Calculated properties

r²SCAN+DMFT at 600 K with a fixed double counting, paramagnetic run on Ti4Mn2SiC5 (P63/mmc), double counting: fixed, bands: r2scan, kelvin: 600 finished: paramagnet's gap by DMFT = 0.0 eV, paramagnet's largest lasting local moment along one axis by DMFT = 0.90 μB, largest instantaneous local moment along one axis by DMFT = 2.08 μB
PBEsol+DMFT at 600 K with a fixed double counting, paramagnetic run on InNiPt₂ (Cmcm, orthorhombic) finished: paramagnet's gap by DMFT = 0.0 eV, mass enhancement by DMFT = 1.80, electronic heat capacity coefficient γ by DMFT, per formula unit = 18.1 mJ/(mol K²), largest instantaneous local moment along one axis by DMFT = 1.04 μB, paramagnet's largest lasting local moment along one axis by DMFT = 0.40 μB
r²SCAN+DMFT at 600 K with a fixed double counting, paramagnetic run on Cr₂LiScSi₂ (P4mm, tetragonal), double counting: fixed, bands: r2scan, kelvin: 600 finished: paramagnet's gap by DMFT = 0.0 eV, mass enhancement by DMFT = 1.44, paramagnet's largest lasting local moment along one axis by DMFT = 0.50 μB, largest instantaneous local moment along one axis by DMFT = 2.02 μB
r²SCAN+DMFT at 600 K with a fixed double counting, paramagnetic run on AlFe₆Ni₂ (R-3, rhombohedral), double counting: fixed, bands: r2scan, kelvin: 600 finished: paramagnet's gap by DMFT = 0.0 eV, paramagnet's largest lasting local moment along one axis by DMFT = 1.77 μB, largest instantaneous local moment along one axis by DMFT = 2.33 μB
r²SCAN+DMFT at 600 K, paramagnetic run on Mn4IrTe5 (P63/mmc), double counting: following, bands: r2scan, kelvin: 600 finished: paramagnet's gap by DMFT = 0.0 eV, paramagnet's largest lasting local moment along one axis by DMFT = 4.77 μB, largest instantaneous local moment along one axis by DMFT = 4.79 μB
r²SCAN+DMFT at 600 K, paramagnetic run on BiO₃Rh (Fd-3m, cubic), double counting: following, bands: r2scan, kelvin: 600 finished: paramagnet's gap by DMFT = 0.0 eV, mass enhancement by DMFT = 1.13, electronic heat capacity coefficient γ by DMFT, per formula unit = 6.2 mJ/(mol K²), paramagnet's largest lasting local moment along one axis by DMFT = 0.14 μB, largest instantaneous local moment along one axis by DMFT = 1.23 μB [experiment: BiO3Rh (Pnma): band gap 1.3 eV (powder, diffuse reflectance)]
PBEsol+DMFT at 600 K with a fixed double counting, paramagnetic run on As₄CrV₃Zr₄ (P2₁/m, monoclinic) finished: paramagnet's gap by DMFT = 0.0 eV, instantaneous local moment by DMFT = 3.11 μB, lasting local moment by DMFT = 2.55 μB
PBEsol+DMFT at 600 K with a fixed double counting, paramagnetic run on Al₅C₆Cr₈GeTh₂Y₂ (Amm2, orthorhombic), double counting: fixed, bands: pbesol, kelvin: 600 finished: paramagnet's gap by DMFT = 0.0 eV, mass enhancement by DMFT = 1.70, electronic heat capacity coefficient γ by DMFT, per formula unit = 86.5 mJ/(mol K²), paramagnet's largest lasting local moment along one axis by DMFT = 0.77 μB, largest instantaneous local moment along one axis by DMFT = 2.14 μB